Calculated properties

At the GGA-PBE level, a (001)-oriented surface of Al4Ni3 [C2/m] (9.0 Å film) shows a surface energy of 1.5 J/m2.
At the GGA-PBE level, As substituting for S in 2H-MoS2 [P63/mmc] (under +3.6% of biaxial strain in the (0001) plane, 1 in 16) shows a theoretical widest gap near the Fermi level of 0.210 eV and a theoretical gap between filled and empty levels of 0.000 eV.
According to r2SCAN+D3(BJ)-ATM, substitutional bismuth on the platinum site (next to 6 Se) in Pt3S2Se4 [P-3m1] (1 in 12) has a density of states within about 0.4 eV of the Fermi level of 0.194 states/eV per atom.
According to GGA-PBE, NbTaY2O8 [C2] has a formation energy of -3.2 eV/atom.
According to PBE+D3(BJ), a sheet of InOBr [Pmmn] (2 layers) has a theoretical smallest direct gap of 2.280 eV.
According to DFT-LDA, gallium monophosphide has a volume of 20 Å³/atom. As measured, GaP (F-43m) has a volume of 20.24 Å³/atom (diffraction).
According to HSE06@PBE, the (110) surface of rock-salt SrO [Fm-3m] (5.4 Å film) has an electron affinity of 1.6 eV. Measurements on SrO (Fm-3m) find an electron affinity of 1 eV.
According to GGA-PBEsol, substitutional nitrogen on the oxygen site in MgSrBaTeO6 [F-43m] (8.33% N) has a lattice constant a of 8.045 Å, a mean distance from the doped site to its 2 nearest neighbours of 2.052 Å and a change in volume per atom of 1.115 %.
According to HSE06@PBE, a 2D sheet of MoSeTe [P-3m1] (3 layers) (remark: doubtful) has an electron affinity of 3.4 eV.
According to GGA-PBEsol, Zr2TiHfO8 [C222] has a mean distance from Ti to its 6 nearest neighbours of 1.976 Å.
At the GGA-PBEsol level, a (11-20)-oriented surface of rhombohedral elemental antimony [R-3m] (10.9 Å film) (remark: doubtful: it includes the strain energy of another functional's geometry) shows a surface energy of 0.5 J/m2.
According to DFT-LDA, a (11-20)-oriented surface of CuPt-ordered GaInSb2 (8.9 Å film) has an ionization energy of 4.8 eV.
According to GGA-PBEsol, TiHf [Cm] has a shortest distance between two atoms of 2.909 Å.
At the GGA-PBE level, substitutional lead on the aluminum site in AlCuCo [F-43m] (1 in 8) shows a lattice constant a of 5.609 Å, a mean distance from the doped site to its 4 nearest neighbours of 2.535 Å and a change in volume per atom of 3.331 %.
According to GGA-PBE, the (100) surface of PdNiSi2 [Pmn21] (10.2 Å film) has a mean distance to the nearest neighbour of 2.319 Å, a distance between the film's outermost nuclei of 8.430 Å and a shortest distance between two atoms of 2.222 Å.
According to PBE0@PBE, a (010)-oriented surface of monoclinic digallium trisulfide [Cc] (12.6 Å film) has a theoretical band gap of 3.8 eV. In experiments on bulk Ga2S3 (α, monoclinic, Cc), the optical gap is 3.44 eV.
According to GGA-PBEsol, substitutional magnesium on the silver site in L12 AgAu3 (1 in 8) has a density of states within about 0.4 eV of the Fermi level of 0.300 states/eV per atom.
According to GGA-PBEsol, a neutral S vacancy (site 2 of 2) in Cd3ZnS3Se [Ima2] (32-atom cell) has a theoretical widest gap near the Fermi level of 1.345 eV and a theoretical gap between filled and empty levels of 1.345 eV.
According to GGA-PBE, a (001)-oriented surface of Nb3CN2 [Immm] (4.7 Å film) has a density of states within about 0.2 eV of the Fermi level of 0.505 states/eV per atom.
According to DFT-LDA, substitutional arsenic on the selenium site in wurtzite zinc monoselenide [P6_3mc] (under +2% of biaxial strain in the (0001) plane, 1 in 18) has a theoretical widest gap near the Fermi level of 0.892 eV and a theoretical gap between filled and empty levels of 0.000 eV. Experiment gives undoped ZnSe (wurtzite, P63mc) a band gap of 2.83 eV.
At the GGA-PBEsol level, AlSc3InYN6 [Cm] shows a mean distance from Y to its 6 nearest neighbours of 2.346 Å and a mean distance from In to its 6 nearest neighbours of 2.316 Å.
According to PET-OMAD-S (machine-learned potential), a (010)-oriented surface of TiHfC2 [Pmmn] (6.8 Å film) has a surface energy of 1.9 J/m2.
At the PET-MAD-S 1.6 (machine-learned potential) level, Mg3CdSeTeS2 [Pmm2] shows a bulk modulus of 49 GPa.
According to DFT-LDA, a (11-20)-oriented surface of ScRbO2 [R-3m] (8.0 Å film) has a surface energy of 1.1 J/m2.